According to DFT (r2SCAN), Al6B2N2As5P (space group P1, triclinic) has a V/N of 16.9 Å³ per atom.
At the DFT (r2SCAN) level, Ti2V2GaS8 (space group Imm2, orthorhombic) shows a V/N of 18.8 Å³ per atom.
At the DFT (r2SCAN) level, Ni2CuIn2 (space group P-3m1, trigonal) shows a V/N of 15.8 Å³ per atom.
At the PET-OMat-S (machine-learned potential) level, CrIr (space group P4/mmm, tetragonal) shows a V/N of 13.1 Å³ per atom.
At the DFT-PBEsol level, FeTi2Si2 (space group C2/m, monoclinic) shows a V/N of 13.7 Å³ per atom.
At the r2SCAN+D3(BJ)-ATM level, Lu2ZrO5 (space group Cmcm) shows a V/N of 14.9 Å³ per atom.
At the MACE-MPA-0+D3(BJ) (machine-learned potential) level, Hf2N2O (space group I4/mmm, tetragonal) shows a V/N of 17.3 Å³ per atom.
According to DFT (r2SCAN), CaMg5Ga2 (space group C2/m, monoclinic) has a V/N of 22.9 Å³ per atom.
According to hybrid DFT (HSE06), HfNbZr2Ti4As4 (space group Amm2, orthorhombic) has a V/N of 17.0 Å³ per atom.
According to r2SCAN+rVV10, MnPt2Se6 (space group C2/m) has a V/N of 22.4 Å³ per atom.
At the rigid-ion Morse (force field) level, BaNiO2 (space group Cmcm) (remark: doubtful: it relaxed to a cell whose proportions differ from the given one's by over 8%) shows a V/N of 17.2 Å³ per atom. In experiments on it, the volume is 15.58 Å³/atom (diffraction).
According to DFT (r2SCAN), Li12As2BiP (space group Imm2, orthorhombic) has a V/N of 16.7 Å³ per atom.
According to PET-OMat-S (machine-learned potential), ordered Ba0.5Sr0.5AgAuSnSe4 (space group P2, monoclinic) has a V/N of 29.3 Å³ per atom.
According to DFT (r2SCAN), NaIrS2 (space group P-3m1, trigonal) has a V/N of 17.9 Å³ per atom.
At the DFT-PBEsol level, Sn2Ge3Te5 (space group Cm) shows a V/N of 28.1 Å³ per atom.
At the rVV10 level, PbI2 (lead diiodide) (space group P3m1, trigonal) shows a V/N of 42.8 Å³ per atom. In the lab, PbI2 (R-3m) shows a volume of 41.84 Å³/atom (diffraction).
According to DFT-PBEsol, RuIr (space group Pmma) has a V/N of 13.7 Å³ per atom.
At the PET-OMAD-S (machine-learned potential) level, Y2HfO5 (space group Cmcm) shows a V/N of 15.2 Å³ per atom.
According to DFT-PBEsol, Pd7CuAu (space group Cm) has a V/N of 14.5 Å³ per atom.
At the MACE-MPA-0+D3(BJ) (machine-learned potential) level, PtS2 (space group Fd-3m) shows a V/N of 19.8 Å³ per atom. In experiments on PtS2 (P-3m1), the volume is 18.26 Å³/atom (diffraction).
According to PET-OMat-S (machine-learned potential), Cu2InAlTe4 (space group I-4) has a V/N of 29.5 Å³ per atom.
According to PET-OMat-S (machine-learned potential), ordered FeGa4Al0.5In0.5 (space group I4/m, tetragonal) has a V/N of 16.9 Å³ per atom.
At the MACE-MPA-0 (machine-learned potential) level, WNi4 (space group I4/m, tetragonal) shows a V/N of 11.8 Å³ per atom. In the lab, it shows a volume of 11.67 Å³/atom (diffraction).
At the DFT-PBEsol level, CsPbInCl6 (space group P312, trigonal) shows a V/N of 35.8 Å³ per atom.